DFT results

* (11-20)-oriented Hg2CdMgTe4 surface (R3m), 9.2 Å thick film: HSE12 calculated energy gap 2.05 eV
* Ge3N4 (I41/amd), Mo substituting for Ge (6-fold site), 1 in 12: r2SCAN-L net spin magnetic moment per cell 2 Bohr magnetons, largest atomic spin magnetic moment 1.618 Bohr magnetons
* (10-10)-oriented K2HF surface (R-3m), 6.7 Å thick film: DFT-PBEsol E_vac − E_VBM 2.76 eV
* (110)-oriented Ru5V4Sc surface (P4/mmm), 6.4 Å thick film: HISS WF 4.67 eV
* CuMg2As2O8 (P-1), neutral Mg-site vacancy, 26-atom supercell: PBEsol+D3(BJ) net spin magnetic moment per cell 0.000 Bohr magnetons, largest atomic spin magnetic moment 0.000 Bohr magnetons
* (001)-oriented CuIrCa4 surface (C2/c), 8.0 Å thick film: r2SCAN+D3(BJ)-ATM+SOC WF 2.66 eV
* Li3TaO4 (I-43m), neutral O vacancy (next to 3 Li and 3 Ta), 32-atom cell: hybrid DFT (HSE06) calculated widest gap in the density of states around E_F 2.731 eV, calculated occupied-unoccupied gap 2.702 eV [lab value: undoped Li3TaO4 (alloy, Fm-3m): band gap = 4.65 eV]
* PbCa2I6 (P-31m), neutral H interstitial, 27-atom supercell: r2SCAN+D3(BJ) net spin magnetic moment per cell 1 Bohr magnetons
* chalcopyrite silver thioaluminate (I-42d), Hf at the Ag position, substituted fraction x = 1/8: optB86b-vdW (remark: doubtful: the moment doesn't fit the electron count, so bands are partly filled on this k-mesh) net spin magnetic moment per cell 2.769 Bohr magnetons, largest atomic spin magnetic moment 1.129 Bohr magnetons
* (010)-oriented Mg3SSe2 surface (Immm), 10.7 Å thick film: HISS (remark: doubtful: it includes the strain energy of another functional's geometry) surface energy per unit area 0.39 J m⁻²
* CuPtZr4 (P4/mmm), Al at the Pt position, substituted fraction x = 1/4: hybrid DFT (HSE06) substitution energy E_sub 1.76 eV
* (100)-oriented Ta2ZrN surface (P4/nmm), 6.6 Å thick film: BEEF-vdW (remark: doubtful: it includes the strain energy of another functional's geometry) surface energy per unit area 2.61 J m⁻²
* PbAt2 (P63mc), sheet, 2 layers: HISS+SOC E_vac − E_VBM 5.61 eV
* CdHgZn5Te7 (R3m), neutral Te vacancy (site 7 of 7), 42-atom cell: hybrid DFT (HSE06) calculated widest gap in the density of states around E_F 1.352 eV, calculated occupied-unoccupied gap 1.352 eV
* Ag8Pd (I4/mmm), neutral interstitial Ag, in the palladium-rich limit, using a cell of 27 atoms: DFT (r2SCAN) (remark: doubtful: the cell, or its vacuum, may be too small for this result) defect formation enthalpy ΔH_f 4.67 eV
* (100)-oriented ordered SrSe0.8Te0.2 surface (I4/m), 19.9 Å thick film: GAM E_vac − E_VBM 4.33 eV